Computed values

Sn2SSe3 (Cm), sheet, 2 layers; HSE06+D3; ⟨d_NN⟩ 2.636 Å; thickness excluding van der Waals radii 9.510 Å; average spacing between adjacent layers 6.350 Å
La2SnGe2 (P4/mbm), Sb substituting for Sn, 1 in 6; r²SCAN; a-axis length 7.706 Å; length of lattice vector c 4.482 Å; mean dopant-site bond length (CN = 4) 3.135 Å; relative change in volume per atom 0.184 %
AlCu4 (10-10) surface (P-3m1, trigonal), t_film = 9.1 Å; r²SCAN; ⟨d_NN⟩ 2.478 Å; slab thickness d between the centres of the outermost atoms 7.653 Å; minimum atomic pair distance r_min 2.452 Å
CoPtNi3 (I4mm), (110) surface, 3.6 Å film; HSE06; net magnetic moment μ 1.1 μB per atom
1T-tantalum ditelluride (P-3m1, trigonal); r2SCAN+rVV10; calculated band gap 0.0 eV; vs experiment: TaTe2 (C2/m): band gap = 0 eV (metallic, no gap)
magnesium cyanamide (R-3m, rhombohedral), Ge substitutional on N, 1 out of 32; PBEsol; energy of substitution 6.4 eV
Au5Ta (110) surface (C2/m, monoclinic), t_film = 11.1 Å; PBEsol; specific surface energy 1.5 J/m2
Co2TeO3Cl2 (P2_1/m, monoclinic), ultrathin sheet, 1-layer-thick film; HSE06; largest on-site spin moment 2.668 μB
NaFrH2 (100) surface (P4/nmm, tetragonal), t_film = 18.0 Å; MS-PBEl; valence band maximum below the vacuum level 3.7 eV
Pt2Ge (P31m, trigonal), Rh substitutional on Ge (site 1 of 2), 1 out of 9; r²SCAN; DOS within ~0.4 eV of E_F 0.489 states/eV per atom
Mg4Ca8Sr (I4/mmm, tetragonal), Ba substitutional on Ca (12-fold site), dopant: Ba, 6.25%; PBEsol; DOS within ~0.4 eV of E_F 1.052 states/eV per atom
MgPt3 (Pm-3m), (311) surface, 10.6 Å film; r²SCAN; specific surface energy 2.0 J/m2
BiIn3Te6, neutral In vacancy (5-fold site) in a sheet, 40-atom cell; r²SCAN; thickness excluding van der Waals radii 11.28 Å; average outward displacement of the defect's nearest neighbors 0.020 Å; largest displacement of a host atom 2.448 Å
niobium tetratelluride (C2/c, monoclinic), Co substitutional on Nb, 1 out of 6; N12 (remark: doubtful: it includes the strain energy of another functional's geometry); energy of substitution 2.5 eV
Hg2MgTe3 (Cc, monoclinic); PBEsol; G_Hill 12.96 GPa; VRH Young's modulus 35.05 GPa; Poisson's ratio (Hill) 0.352; longitudinal acoustic velocity (polycrystalline average) 2.944 km s⁻¹; aggregate shear-wave velocity V_S 1.405 km s⁻¹
GaAgSr2 (110) surface (P4/mmm, tetragonal), t_film = 5.4 Å; r²SCAN; vacuum work function 2.5 eV
Sc4AsS2 (P21/m), Ge substituting for As, 1 in 4; vdW-DF3-opt2; DOS within ~0.4 eV of E_F 0.621 states/eV per atom
Co5FeZr6 (Cmmm, orthorhombic); PET-OMat-S (machine-learned potential); incompressibility 131 GPa
InLaCa2S4 (P2/m, monoclinic); MS1; cell volume per atom 26 Å³/atom
BaCaGe (Pnma), (100) surface, 8.5 Å film; r2SCAN+SOC; vacuum work function 3.5 eV
RbNdS2 (R-3m), (11-20) surface, 4.1 Å film; PBEsol; EA 3.6 eV
LiNbO3-type zinc metastannate, Zr substitutional on Sn, 1 out of 8; r2SCAN+rVV10; calculated maximum gap around the Fermi energy 2.314 eV; calculated energy separation between the highest filled and lowest empty states 2.314 eV; vs experiment: undoped ZnSnO3 (R3c): band gap = 3.4 eV
Y5LaC3Se3 (Cm, monoclinic); vdW-DF3-opt1; DOS within ~0.4 eV of E_F 0.213 states/eV per atom; energy of mixing ΔE_mix (reference states: Y2CSe and La2CSe, both in space group R-3m) 18.20 meV/atom
Bi2Sr3Se6 (R-3m, rhombohedral), neutral Se-site vacancy (next to 3 Bi and 3 Sr), relative to the pure elements, supercell of 33 atoms; HSE06+D3(BJ) (remark: doubtful: it includes the strain energy of another functional's geometry); E_form 3.3 eV